compound; space group; theory; remark; magnetic moment [Bohr magnetons per atom]; expt.
monoclinic Bi4Te5; No. 11; r²SCAN+rVV10; -; 0.00; -
NaMoSi2O6; C2/c; r²SCAN; -; 0.00; -
Ta2MoC2; I4/mmm; r²SCAN; -; 0.00; -
tetragonal Ca7LaCo8N8; No. 119; r²SCAN; -; 0.00; -
Ti3S4F; C2/m; r²SCAN+rVV10; -; 0.00; -
monoclinic FeGeF7; No. 14; r²SCAN+U+rVV10; -; 0.00; -
rhombohedral CuGe2Sb2; No. 146; r²SCAN+rVV10; -; 0.00; -
hexagonal HfMnZn2; No. 186; r²SCAN; -; 0.00; -
trigonal Zn2TiMoN4; No. 156; r²SCAN; -; 0.00; -
monoclinic K2CrSe3; No. 15; r²SCAN+rVV10; the magnetic order is undecided; 0.33; -
Ta15CrC16; Im-3m; r²SCAN; -; 0.00; -
gadolinium chromate(V) zircon; -; r²SCAN+U; -; 1.33; saturation moment per atom 1.312 μB (powder, 4 K, SQUID magnetometry at 9 T)